## PtReS3Se in P3m1
PBE+D3(BJ) results
volume: 18 Å³/atom

## thiospinel CuIr2S4 in Fd-3m, -3% biaxial strain in the (001) plane
PET-OMAD-S (machine-learned potential) results
energy relative to the unstrained cell: 18.85 meV/atom
mean in-plane stress, positive in tension: -6.267 GPa

## Ba2Ru2N3F3 in Fmm2, uniaxial [100] strain of +1.6%
DFT-PBE results
volume: 20 Å³/atom

## magnesium selenate (MgSeO4) in Cmcm, +1.5% (001) biaxial strain
DFT-PBE results
energy relative to the unstrained cell: 2.639 meV/atom
mean in-plane stress, positive in tension: 2.394 GPa

## HfSi2O6 in C222, -2.4% biaxial strain in the (100) plane
DFT-PBE results
computed band gap: 5.0 eV

## fluorite-type SnO2 in Fm-3m
PBE+D3(BJ) results
remark: doubtful: the gap is so narrow that the bands may be crossed or inverted
computed smallest direct gap: 1.502 eV
observed: SnO2 (P42/mnm): band gap = 3.5 eV (n-type electrode)

## scandium orthoaluminate (ScAlO3) in R-3c, external pressure of 2.5 GPa
DFT-PBEsol results
volume: 9 Å³/atom
observed: ScAlO3 (Pnma) at ambient pressure: volume = 9.30 Å³/atom (293 K, diffraction)

## In2AlP2As in P3m1
DFT (r2SCAN) results
electron effective mass: 0.10 m_e